First-principles data

Calculations on Ag3Cd2O6Sb in C2/m, no. 12 with r2SCAN-L yield a me* of 0.31 mₑ.
With GFN1-xTB (tight binding), we obtain for C7Ge8Si in P3m1, no. 156 (remark: doubtful: it relaxed to a cell whose proportions differ from the given one's by over 8%) a volume per atom of 14 Å3/atom.
Calculations on Cu3Nb in Fm-3m, no. 225 with mBEEF yield a formation energy per atom of 0.1 eV per atom.
With TPSSh, we obtain for orthorhombic-I ZrO2 in Pbca (+4.5% shear strain between [010] and [001]) a theoretical bandgap energy of 4.8 eV. Experimentally, ZrO2 (phase not stated) has a band gap of 5.8 eV (gate oxide).
With rev-vdW-DF2, we obtain for CI4 (tetraiodomethane) in Cmc2_1, no. 36 a theoretical smallest direct gap of 1.166 eV.
With DFT-PBEsol, we obtain for AlRu5Ta4 in P4/mmm, no. 123 a formation energy per atom of -0.4 eV per atom.
Calculations on AlCu5Zn2 in I4/mmm, no. 139 with vdW-DF2 yield a DOS near EF (about ±0.2 eV) of 0.273 states/eV per atom.
With r2SCAN+D3(BJ), we obtain for OsO4 (osmium tetraoxide) in C2/c, no. 15 (P = 1.5 GPa) a median photon energy of the optical transitions of 6.167 eV.
Calculations on HfIn2O7Si in Cm, no. 8 (+1.6% axial strain along [001] at fixed cross-section) with DFT-r2SCAN yield a strain energy of 1.541 meV/atom and a σ (uniaxial, tension positive) of 2.688 GPa.
With DFT-PBEsol, we obtain for Co3GaTi2 in R-3m, no. 166 (same cell size and shape as Sc2Co3Ga) a DOS near EF (about ±0.2 eV) of 1.072 states/eV per atom.
With GLLB-SC, we obtain for Ba3V2O8 in R-3m a theoretical smallest direct gap of 6.044 eV. When it is measured, the band gap is 3.57 eV (powder, UV-vis diffuse reflectance).
With DFT-r2SCAN, we obtain for Al8Fe4Ti in I4/mmm, no. 139 (P = 5 GPa) (remark: doubtful) a polycrystalline shear wave velocity of 4.641 km s⁻¹ and a Debye temperature ΘD from the average sound velocity of 644.8 K.